With DFT-PBE, we obtain for ordered In0.5Al0.5Sb0.25As0.5P0.25 (Pmm2, orthorhombic) ((2,2) superlattice) a calculated bandgap energy of 0.26 eV. With MACE-MPA-0 (machine-learned potential), we obtain for In2NAs (P3m1, trigonal) an E_f of 0.08 eV atom⁻¹. With PBE+D3, we obtain for AlGaP2 (P-4m2) (2 + 2 superlattice) a mean atomic volume of 20.8 Å³/atom. Calculations on LiAlS2 (P3m1, trigonal) with SevenNet-l3i5 (machine-learned potential) yield a polycrystalline shear modulus in the Voigt-Reuss-Hill approximation of 17.19 GPa, an E_Hill of 44.78 GPa, a single-crystal elastic constant C11 of 80.03 GPa, a single-crystal elastic constant C12 of 40.37 GPa, a single-crystal elastic constant C13 of 18.13 GPa and a single-crystal elastic constant C33 of 47.33 GPa. Calculations on ordered InAl0.5Ga0.5O3 (R3, rhombohedral) ((1,1) superlattice) with SevenNet-l3i5 (machine-learned potential) yield a B_0 of 162 GPa. Calculations on CaPbSn2F4I4 (P4mm, tetragonal) ((1,1) superlattice) with rev-vdW-DF2 yield a reciprocal of the direction-averaged inverse hole effective mass of 2.035 m_e. Calculations on HCaOCl (P63mc) with DFT-PBE yield an electron effective mass m* of 0.42 m_e. With DFT-r2SCAN, we obtain for a two-dimensional (2D) nanosheet of ZrS2 (bilayer, one layer rotated by 180°, S directly above S) an ionization potential (IP) of 6.70 eV. Calculations on Co2PdPtNi2 (P3m1, trigonal) ((1,1) superlattice) with DFT-r2SCAN yield an electronic density of states near the Fermi level (within about 0.4 eV) of 0.988 states/eV per atom, a spin polarization near E_F of -69.62 % and a largest local magnetic moment (spin contribution) of 2.093 μB. Calculations on PbSiGe2 (P3m1, trigonal) with PET-OMAD-S (machine-learned potential) yield a polycrystalline shear modulus in the Voigt-Reuss-Hill approximation of 26.12 GPa, an E_Hill of 67.24 GPa, a single-crystal elastic constant C11 of 88.42 GPa, a single-crystal elastic constant C12 of 37.65 GPa, a single-crystal elastic constant C13 of 28.02 GPa and a single-crystal elastic constant C33 of 109.4 GPa. Calculations on ordered Hg0.5Zn0.5Se (R3m, rhombohedral) with DFT-PBE yield an E_f of -0.42 eV atom⁻¹. Calculations on ordered K2AgAs0.5P0.5 (Amm2, orthorhombic) ((1,1) superlattice) with DFT-PBE yield a mean atomic volume of 29.9 Å³/atom. With DFT (LDA), we obtain for cubic perovskite MgRbF3 (Pm-3m, cubic) (remark: doubtful) a reciprocal of the direction-averaged inverse hole effective mass of 2.560 m_e. With RPBE, we obtain for M'-YTaO4 (P2/c) (remark: doubtful) an electron effective mass m* of 1.75 m_e. Calculations on a two-dimensional (2D) nanosheet of CdInAlS4 (parallel-stacked bilayer with S directly above non-interfacial S) with PBE+D3(BJ) yield an a of 3.835 Å, an average nearest-neighbor distance of 2.376 Å, a distance between the outermost atomic planes of 22.00 Å and a distance between the centres of the two layers of 12.49 Å. Calculations on hexagonal ZnTe (P6_3mc, hexagonal) with MACE-MPA-0 (machine-learned potential) yield a mean atomic volume of 29.9 Å³/atom. When ZnTe (P63mc) is measured, the volume is 27.59 Å³/atom (diffraction). With PET-OMat-S (machine-learned potential), we obtain for Hf2GeSiS2 (P-4m2) an E_f of -1.09 eV atom⁻¹. With DFT-PBEsol, we obtain for ordered Fe2SbTe0.5Se0.5 (P-6m2, hexagonal) ((1,1) superlattice) an electronic density of states near the Fermi level (within about 0.4 eV) of 0.962 states/eV per atom, a spin polarization near E_F of -30.17 % and a largest local magnetic moment (spin contribution) of 1.506 μB. With PET-OMat-S (machine-learned potential), we obtain for TiAlW4 (Cmme) (2 + 2 superlattice) an E_f of -0.01 eV atom⁻¹. Calculations on Au2AgIn (Pmm2, orthorhombic) with DFT-r2SCAN (remark: doubtful: it includes the strain energy of another functional's geometry) yield an E_f of -0.14 eV atom⁻¹. Calculations on Pb4GeCSn2 (P-4m2) (1 + 1 superlattice) with DFT (LDA) yield an E_f of 0.65 eV atom⁻¹. With PW91, we obtain for ordered Hf0.5Zr0.5Ge0.5Si0.5S (P-4m2, tetragonal) ((2,2) superlattice) (remark: doubtful: it includes the strain energy of another functional's geometry) an E_f of -1.15 eV atom⁻¹. Calculations on ordered Mo0.25W0.75 (R-3m, rhombohedral) with DFT-PBE yield a mean atomic volume of 16.1 Å³/atom. With GFN1-xTB (tight binding), we obtain for ordered W0.5Mo0.5S2 (P-6m2, hexagonal) (remark: doubtful: it relaxed to a cell whose proportions differ from the given one's by over 8%) a calculated bandgap energy of 0.93 eV. Measurements on W0.5Mo0.5S2 (alloy, P63/mmc) find a band gap of 1.4 eV (photoluminescence at ambient conditions).